| Compound | Symmetry | System | Method | Average volume per atom [Å3/atom] | measured |
|---|---|---|---|---|---|
| orthorhombic ZrTiS₃O | Amm2 | - | PBE | 18 | - |
| MgLa2TiO6 | P21/c | at 6 GPa | CHGNet 0.3.0 (machine-learned potential) | 12 | MgLa2TiO6 (P21/c) at ambient pressure: volume = 12.10 Å³/atom (diffraction) |
| hexagonal NiPtCo₆ | P6̄m2 | uniaxially strained by +1.6% along [0001] | PBEsol | 11 | - |
| trigonal Pb₅C₃Ge₂ | P3m1 | external pressure of 4.5 GPa | r²SCAN | 22 | - |